Computed values

crystal; symmetry; system; method; remark; result; measured
EuF3; Pnma; -; GGA-PBEsol; -; highest spin moment of any atom 5.984 μB; -
Mg2Sc3GaO8; Cm; neutral Mg vacancy (site 2 of 2), 28-atom cell, from the pure elements; SevenNet-l3i5 (machine-learned potential); -; formation energy E_f 8.1 eV; -
Ag5BiTe6; C2/m; neutral tellurium self-interstitial (Te_{i}), 36-atom cell, from the pure elements; r2SCAN+SOC; doubtful: it includes the strain energy of another functional's geometry; formation energy E_f 0.9 eV; -
Cu4Si; I4/m; (110) surface, 7.9 Å film; GGA-PBEsol; -; work function φ 4.2 eV; -
ZrTaSi (100) surface; P4/nmm; 5.7 Å film; vdW-DF3-opt2; doubtful: it includes the strain energy of another functional's geometry; surface energy γ 2.7 J/m2; -
Mg2LaZn4 (100) surface; I4/mmm; 3.5 Å film; HSE; -; work function φ 3.8 eV; -
Ca2NbN3; C2/c; -; GGA-PBEsol; -; elastic-constant Debye temperature T_D 489.2 K; -
SrInAlGe2 (11-20) surface; P3m1; 4.4 Å film; PBEsol+D3; -; calculated minimum vertical band gap 0.485 eV; -
ZrRhAs (010) surface; Pnma; 3.9 Å film; HSE; -; work function φ 4.1 eV; -
anatase TiO2; I41/amd; lanthanum incorporated on the titanium sublattice (La_{Ti}), 1 in 10; r²SCAN; -; "calculated largest eigenvalue gap in the neighborhood of the Fermi level 2.237 eV; calculated gap between the highest occupied and lowest unoccupied levels 0.000 eV"; undoped TiO2 (anatase, I41/amd): band gap = 3.14 eV (powder, single-beam photoacoustic spectroscopy)
FePd3 (100) surface; I4/mmm; 5.8 Å film; PBEsol+DMFT; -; "highest long-lived on-site d-electron moment in the paramagnetic (PM) phase 3.093 μB; largest instantaneous d-shell magnetic moment 3.175 μB"; -
Ti2Ni2AlBi; I-42d; -; r²SCAN; -; "elastic stiffness constant C33 225.2 GPa; elastic stiffness constant C44 71.57 GPa; Voigt-Reuss-Hill Poisson ratio ν_VRH 0.258; polycrystalline longitudinal elastic wave velocity v_l 5.535 km/s; polycrystalline transverse sound velocity 3.159 km/s; elastic-constant Debye temperature T_D 407.6 K"; -